MACE-MPA-0 (machine-learned potential) predicts that FeNi3 [I4/mmm] has a cell volume per atom of 11.2 Å^3/atom. Experiment gives FeNi3 (Pm-3m) a volume of 11.14 Å³/atom (diffraction).
HSE06+D3 predicts that α-CO [P213, cubic] has a cell volume per atom of 22.0 Å^3/atom.
PBEsol gives rhombohedral Ag1 Al6 Co1 [R-3, rhombohedral] a cell volume per atom of 18.3 Å^3/atom.
r²SCAN gives tetragonal Mo3 Nb2 Ta1 [I4/mmm, tetragonal] (I4/mmm ordered phase, 56% dissimilar pairs) a cell volume per atom of 16.7 Å^3/atom.
PBEsol gives PdCr2Te4 [C2/m] (remark: not the ground state) a cell volume per atom of 22.6 Å^3/atom.
PBEsol predicts that Pd5Cu4 [I4/mmm] (-1% biaxial strain in the (100) plane) has a cell volume per atom of 13.1 Å^3/atom.
PBEsol gives monoclinic Ni4 Sc3 Zn2 [C2/m, monoclinic] a cell volume per atom of 14.3 Å^3/atom.
r²SCAN gives tetragonal Cr2 Mo1 N2 Nb1 [P4mm, tetragonal] a cell volume per atom of 10.8 Å^3/atom.
mBEEF gives PdAgZnTl [F-43m] a cell volume per atom of 17.5 Å^3/atom.
PBEsol predicts that orthorhombic Co2 Fe1 Ru5 [Cmmm, orthorhombic] (remark: not the ground state) has a cell volume per atom of 12.2 Å^3/atom.
PET-OMat-S (machine-learned potential) predicts that Ni12In2AlGa [I4/mmm] (-1.6% biaxial strain in the (001) plane) has a cell volume per atom of 12.0 Å^3/atom.
r²SCAN predicts that orthorhombic Co2 Ir1 Rh1 Ta4 [Amm2, orthorhombic] has a cell volume per atom of 15.1 Å^3/atom.